PBE gives Ni2AlSi (P21) a cell volume per atom of 11.8 Å³/atom.

PBE predicts that Ti2CN (R-3m) has a cell volume per atom of 9.9 Å³/atom.

r2SCAN+rVV10 gives NaNi2AlO6 (C2/m) a cell volume per atom of 9.9 Å³/atom.

rev-vdW-DF2 predicts that CsCl-type caesium bromide has a cell volume per atom of 39.0 Å³/atom.

HSE06 predicts that NaPS2 (R-3m, No. 166) has a cell volume per atom of 18.3 Å³/atom.

r²SCAN predicts that K2BaSnTe4 (I-42m) has a cell volume per atom of 38.2 Å³/atom.

r²SCAN gives W3FeB4 (Pmm2, No. 25) a cell volume per atom of 9.9 Å³/atom.

r²SCAN gives MnFeO3 (R-3, No. 148) a cell volume per atom of 9.8 Å³/atom.

HSE06 predicts that B5PS4 (P3m1, No. 156) has a cell volume per atom of 14.9 Å³/atom.

r2SCAN+rVV10 gives Be4SeF6 (F-43m) a cell volume per atom of 15.8 Å³/atom.

r2SCAN+U+rVV10 predicts that MnBrCl (Pmn21) has a cell volume per atom of 24.1 Å³/atom.

r²SCAN gives KTcAs (P4/nmm, No. 129) a cell volume per atom of 29.1 Å³/atom.

HSE06+D3 gives dilithium hexafluorozirconate (Li2ZrF6) (R-3, No. 148) a cell volume per atom of 12.0 Å³/atom. In experiments on Li2ZrF6 (P-31m), the volume is 11.12 Å³/atom (diffraction).

r²SCAN predicts that Ti2VC2 (C2/m) has a cell volume per atom of 11.6 Å³/atom.

r²SCAN gives Ag2MnWO6 (Fm-3m) a cell volume per atom of 11.0 Å³/atom.

r²SCAN predicts that TiAg (P4/mmm, No. 123) has a cell volume per atom of 17.1 Å³/atom. When it is measured, the volume is 17.17 Å³/atom (diffraction).